Computed values

| crystal | symmetry | case | theory | calculated bandgap energy [eV] | lab value |
|---|---|---|---|---|---|
| Ge<sub>3</sub>Zr<sub>2</sub>TiO<sub>9</sub> | Amm2, no. 38 | - | PBE0 | 4.22 | - |
| rutile (TiO<sub>2</sub>) | - | shear strain of +0.75% between the [100] and [001] directions | LDA | 1.77 | unstrained TiO2 (rutile, P42/mnm): band gap 3.03 eV |
| Mg<sub>3</sub>GeO<sub>4</sub> | Cm, no. 8 | - | HSE06@PBE | 2.92 | - |
| Al<sub>2</sub>Ga<sub>4</sub>P<sub>3</sub>Sb<sub>3</sub> | P-4m2, no. 115 | +1.2% strain applied along the [110] axis | PBE | 0.22 | - |
| GeSi<sub>2</sub>N<sub>4</sub> | Pm, no. 6 | - | HSE06@PBE | 4.99 | - |
| WGeNi | Amm2 | on the lattice of WGeSi | PBE | 0.00 | - |
| Zr4SiGe3 | Pmm2 | - | PBE | 0.00 | - |
| AlCuPt<sub>2</sub> | P4/mmm, no. 123 | +1.2% strain applied along the [001] axis | PBEsol | 0.00 | - |
| ordered Mg<sub>0.5</sub>Zn<sub>0.5</sub>O | R-3m, no. 166 | (0001)-plane biaxial strain: -4.5%, cell clamped out of plane | BLYP | 2.90 | Mg0.5Zn0.5O (alloy): band gap 4.5 eV (film) |
| AlGaO<sub>3</sub> | Cm, no. 8 | - | HSE06@PBE | 5.05 | AlGaO3 (alloy, R-3c): band gap 6.45 eV (film, XPS energy-loss onset) |
| Ir3Ni3Cd8 | C2/m | - | PBEsol | 0.00 | - |
| Mg3SnSi2N6 | P31m | -1% biaxial strain in the (11-20) plane | rSCAN | 0.71 | - |
| SnZnCu<sub>2</sub>S<sub>4</sub> | I-42m, no. 121 | -1.6% strain applied along the [001] axis | r2SCAN | 0.37 | - |
| CsRbSbTlCl6 | F-43m | - | PBE0 | 2.48 | - |
| cubic perovskite CdRbF<sub>3</sub> | - | - | GW (G₀W₀@PBE) | 6.23 | - |
| Zr<sub>2</sub>NbGeO<sub>8</sub> | P-4m2, no. 115 | - | PBE | 0.00 | - |